{"compound": "tetragonal NbCu2Si2", "space_group": "I4/mmm, #139", "method": "a learned potential, on a structure that the potential relaxed and DFT didn't", "volume by a learned potential, on a structure that it relaxed and DFT didn't [Å³ per atom]": 13.49, "formation energy by a learned potential, on a structure that it relaxed and DFT didn't [eV per atom]": -0.152, "energy above rivals by a learned potential, on a structure that it relaxed and DFT didn't [meV per atom]": 200}
{"compound": "hexagonal Mo2PdN", "space_group": "P63/mmc, #194", "method": "a learned potential, on a structure that the potential relaxed and DFT didn't", "volume by a learned potential, on a structure that it relaxed and DFT didn't [Å³ per atom]": 12.54, "formation energy by a learned potential, on a structure that it relaxed and DFT didn't [eV per atom]": -0.171, "energy above rivals by a learned potential, on a structure that it relaxed and DFT didn't [meV per atom]": 135}
{"compound": "monoclinic Ba2Sc3S6", "space_group": "C2/m, #12", "method": "a learned potential, on a structure that the potential relaxed and DFT didn't", "volume by a learned potential, on a structure that it relaxed and DFT didn't [Å³ per atom]": 24.25, "formation energy by a learned potential, on a structure that it relaxed and DFT didn't [eV per atom]": -2.257, "energy above rivals by a learned potential, on a structure that it relaxed and DFT didn't [meV per atom]": 74}
{"compound": "Ti4Mo3PtB8", "space_group": "Pmmm", "method": "a learned potential, on a structure that the potential relaxed and DFT didn't", "volume by a learned potential, on a structure that it relaxed and DFT didn't [Å³ per atom]": 10.21, "formation energy by a learned potential, on a structure that it relaxed and DFT didn't [eV per atom]": -0.806, "energy above rivals by a learned potential, on a structure that it relaxed and DFT didn't [meV per atom]": 35}
{"compound": "rhombohedral Sr3Ni2Sn2P4", "space_group": "R-3m, #166", "method": "a learned potential, on a structure that the potential relaxed and DFT didn't", "volume by a learned potential, on a structure that it relaxed and DFT didn't [Å³ per atom]": 22.12, "formation energy by a learned potential, on a structure that it relaxed and DFT didn't [eV per atom]": -0.782, "energy above rivals by a learned potential, on a structure that it relaxed and DFT didn't [meV per atom]": 79}
{"compound": "rhombohedral BiTa2S4", "space_group": "R32, #155", "method": "a learned potential, on a structure that the potential relaxed and DFT didn't", "volume by a learned potential, on a structure that it relaxed and DFT didn't [Å³ per atom]": 20.51, "formation energy by a learned potential, on a structure that it relaxed and DFT didn't [eV per atom]": -1.024, "energy above rivals by a learned potential, on a structure that it relaxed and DFT didn't [meV per atom]": 33}
{"compound": "MoBe2B2", "space_group": "P-3m1", "method": "a learned potential, on a structure that the potential relaxed and DFT didn't", "volume by a learned potential, on a structure that it relaxed and DFT didn't [Å³ per atom]": 9.05, "formation energy by a learned potential, on a structure that it relaxed and DFT didn't [eV per atom]": -0.083, "energy above rivals by a learned potential, on a structure that it relaxed and DFT didn't [meV per atom]": 183}
{"compound": "trigonal TiOs3Si2", "space_group": "P-3m1, #164", "method": "a learned potential, on a structure that the potential relaxed and DFT didn't", "volume by a learned potential, on a structure that it relaxed and DFT didn't [Å³ per atom]": 13.13, "formation energy by a learned potential, on a structure that it relaxed and DFT didn't [eV per atom]": -0.494, "energy above rivals by a learned potential, on a structure that it relaxed and DFT didn't [meV per atom]": 21}
{"compound": "PrIrSi", "space_group": "P4/nmm", "method": "a learned potential, on a structure that the potential relaxed and DFT didn't", "volume by a learned potential, on a structure that it relaxed and DFT didn't [Å³ per atom]": 19.87, "formation energy by a learned potential, on a structure that it relaxed and DFT didn't [eV per atom]": -0.935, "energy above rivals by a learned potential, on a structure that it relaxed and DFT didn't [meV per atom]": 24}
{"compound": "orthorhombic Ca2YCuS4", "space_group": "Pnma, #62", "method": "a learned potential, on a structure that the potential relaxed and DFT didn't", "volume by a learned potential, on a structure that it relaxed and DFT didn't [Å³ per atom]": 22.28, "formation energy by a learned potential, on a structure that it relaxed and DFT didn't [eV per atom]": -2.001, "energy above rivals by a learned potential, on a structure that it relaxed and DFT didn't [meV per atom]": 59}
{"compound": "trigonal Y7ZnIr16O48", "space_group": "P-31m, #162", "method": "a learned potential, on a structure that the potential relaxed and DFT didn't", "volume by a learned potential, on a structure that it relaxed and DFT didn't [Å³ per atom]": 12.13, "formation energy by a learned potential, on a structure that it relaxed and DFT didn't [eV per atom]": -1.520, "energy above rivals by a learned potential, on a structure that it relaxed and DFT didn't [meV per atom]": 118}
{"compound": "cubic BaZn4Se5", "space_group": "P213, #198", "method": "a learned potential, on a structure that the potential relaxed and DFT didn't", "volume by a learned potential, on a structure that it relaxed and DFT didn't [Å³ per atom]": 25.43, "formation energy by a learned potential, on a structure that it relaxed and DFT didn't [eV per atom]": -1.067, "energy above rivals by a learned potential, on a structure that it relaxed and DFT didn't [meV per atom]": 140}
{"compound": "cubic Ca13Ge7", "space_group": "Pm-3n, #223", "method": "a learned potential, on a structure that the potential relaxed and DFT didn't", "volume by a learned potential, on a structure that it relaxed and DFT didn't [Å³ per atom]": 31.87, "formation energy by a learned potential, on a structure that it relaxed and DFT didn't [eV per atom]": -0.037, "energy above rivals by a learned potential, on a structure that it relaxed and DFT didn't [meV per atom]": 616}
{"compound": "cubic TiAs2O7", "space_group": "Pa-3, #205", "observed": "TiAs2O7 (C2/c): volume 12.46 Å³/atom (298 K, diffraction)", "method": "a learned potential, on a structure that the potential relaxed and DFT didn't", "volume by a learned potential, on a structure that it relaxed and DFT didn't [Å³ per atom]": 14.81, "formation energy by a learned potential, on a structure that it relaxed and DFT didn't [eV per atom]": -1.901, "energy above rivals by a learned potential, on a structure that it relaxed and DFT didn't [meV per atom]": 66}
{"compound": "orthorhombic Ti2CBi", "space_group": "Pmmn, #59", "method": "a learned potential, on a structure that the potential relaxed and DFT didn't", "volume by a learned potential, on a structure that it relaxed and DFT didn't [Å³ per atom]": 17.39, "formation energy by a learned potential, on a structure that it relaxed and DFT didn't [eV per atom]": -0.612, "energy above rivals by a learned potential, on a structure that it relaxed and DFT didn't [meV per atom]": -16}
{"compound": "cubic Mg6SnO8", "space_group": "P4332, #212", "method": "a learned potential, on a structure that the potential relaxed and DFT didn't", "volume by a learned potential, on a structure that it relaxed and DFT didn't [Å³ per atom]": 10.08, "formation energy by a learned potential, on a structure that it relaxed and DFT didn't [eV per atom]": -2.847, "energy above rivals by a learned potential, on a structure that it relaxed and DFT didn't [meV per atom]": 55}